Computed values

MoSnO$_4$ (P2$_1$3), +3% biaxial strain in the (001) plane | DFT-PBEsol | static dielectric constant ε$_0$ 19.8
VTl$_2$F$_4$ (I4/mmm) | LDA+SOC | DOS near E$_F$ (about ±0.2 eV) 0.575 states/eV per atom | largest on-site spin moment 2.287 μ_B | maximum absolute m$_{orb}$ over all atomic sites 0.049 μ_B
RbScO$_2$ (P6$_3$/mmc), at 3 GPa | BEEF-vdW | lowest optical-branch frequency at the BZ center (negative for an imaginary mode) 70.11 cm^-1
ScZr$_2$ (I4/mmm) | MACE-MPA-0 (machine-learned potential) (remark: without LO-TO splitting) | top zone-centre optical mode 120 cm^-1
Heusler TiFe2Sn (Fm-3m) | HISS | volume per atom 13.1 Å³/atom; vs experiment: volume = 13.96 Å³/atom (diffraction)
GaAl3BAs5 (R3m), +1.5% biaxial strain in the (0001) plane | MVS | calculated lowest direct band-gap energy E$_{dir}$ 0.733 eV
ordered Zn$_{0.5}$Cd$_{0.5}$Se (Cmmm) | DFT-HSE06 | average nearest-neighbor distance around Zn (CN = 4) 2.487 angstrom
HfSTe (P$\bar{6}$m2) | rVV10 | calculated band gap 0.00 eV
Mn$_2$GaGe (Fm$\bar{3}$m) | DFT-r2SCAN | volume per atom 14.7 Å³/atom
Pb$_4$GeSe$_3$Te$_2$ (R3m) | DFT-PBEsol | volume per atom 28.8 Å³/atom
MoNi$_2$Al (P4/mmm) | DFT-HSE06 | volume per atom 12.1 Å³/atom
YHfNO$_2$ (I2$_1$2$_1$2$_1$) | DFT-r2SCAN | mean electronic dielectric constant ε$_∞$ 5.401 | directionally averaged long-wavelength refractive index 2.324
FrInO$_2$ (I$\bar{4}$2d), -2% uniaxial strain along [100] | DFT-PBEsol | strain energy 1.644 meV per atom | longitudinal stress in uniaxial tension (+) or compression (−) -1.161 GPa
Nb$_2$PtAu (I4/mmm) | PET-OMat-S (machine-learned potential) | formation energy from the elements -0.34 eV atom⁻¹
MnCo$_3$Ga$_4$ (P4/mmm), +1% uniaxial strain along [001] | HISS | total magnetic moment per atom 0.99 Bohr magnetons per atom
CaMg$_2$Hg$_2$ (I4/mmm) | DFT-r2SCAN | lowest optical-branch frequency at the BZ center (negative for an imaginary mode) 51.04 cm^-1
AgCuSb (F$\bar{4}$3m) | LAK | volume per atom 21.1 Å³/atom
Ag2CuGeS4 (I-4) | PET-OMat-S (machine-learned potential) | formation energy from the elements -0.24 eV atom⁻¹
NaTl$_3$Br$_4$ (Cmmm), +1% uniaxial strain along [010] | DFT-PBEsol | lowest optical-branch frequency at the BZ center (negative for an imaginary mode) 22.95 cm^-1 | mean electronic dielectric constant ε$_∞$ 4.751 | directionally averaged long-wavelength refractive index 2.180
cubic indium oxide, +3% biaxial strain in the (111) plane | DFT-r2SCAN | lowest optical-branch frequency at the BZ center (negative for an imaginary mode) 97.19 cm^-1 | mean electronic dielectric constant ε$_∞$ 4.444 | directionally averaged long-wavelength refractive index 2.108; vs experiment: unstrained In2O3 (Ia-3): electronic permittivity = 4.08 (single crystal); unstrained In2O3 (cubic, Tl2O3 type, Ia-3): refractive index = 2.08 (at 589.3 nm)
TiHf$_2$CN$_2$ (I4mm), on the lattice of TiNb2CN2 | HSE03 | DOS near E$_F$ (about ±0.2 eV) 0.247 states/eV per atom
RhAsSe (Pca21) | PET-MAD-S 1.6 (machine-learned potential) | lowest optical-branch frequency at the BZ center (negative for an imaginary mode) 119.0 cm^-1 | average κ$_L$ at 300 K 25.52 W/mK | direction-averaged lattice contribution to the thermal conductivity at 300 K with every element isotopically pure 27.12 W/mK
ordered Ge$_{0.5}$SiSn$_{0.5}$PbC$_2$ (P1), -0.5% uniaxial strain along [001] | DFT-HSE06 | lowest optical-branch frequency at the BZ center (negative for an imaginary mode) 91.89 cm^-1
ordered Mg$_2$Ta$_{0.5}$Nb$_{0.5}$N$_3$ (C2) | DFT-PBEsol | static dielectric constant ε$_0$ 26.2
W$_5$Al (P4/mmm), on the lattice of Cr5Al | PET-OMat-S (machine-learned potential) | lowest optical-branch frequency at the BZ center (negative for an imaginary mode) 118.1 cm^-1
ordered Cd$_{0.75}$Zn$_{0.25}$S$_{0.5}$Te$_{0.5}$ (R3m) | Stillinger-Weber (force field) (remark: without LO-TO splitting) | top zone-centre optical mode 409 cm^-1
Ti$_3$Ru$_3$Ir$_2$RhAl$_3$ (Imm2) | GW (G₀W₀@HSE06) | calculated band gap 0.72 eV
SrSnS$_2$ (Pm) | MS1 | volume per atom 27.2 Å³/atom
Mg$_2$NbO$_3$ (Immm), on the lattice of Mg2VO3 | LAK | calculated band gap 0.00 eV
CsAlSe2 (C2/c) | PET-OMAD-S (machine-learned potential) | volume per atom 33.2 Å³/atom
Ta$_2$W$_4$Nb (R$\bar{3}$m) | DFT-r2SCAN | phonon contribution to the basal-plane electrical resistivity at 300 K 6.964 micro-ohm cm | phonon-induced electrical resistivity in the c direction at 300 K 7.491 micro-ohm cm | λ$_{ep}$ 0.269 | electronic mean free path ℓ at 300 K 13.82 nm
CrGaNbVO$_8$ (Cm) | DFT-HSE06 | average nearest-neighbor distance around V (CN = 4) 1.718 angstrom | average nearest-neighbor distance around Nb (CN = 4) 1.837 angstrom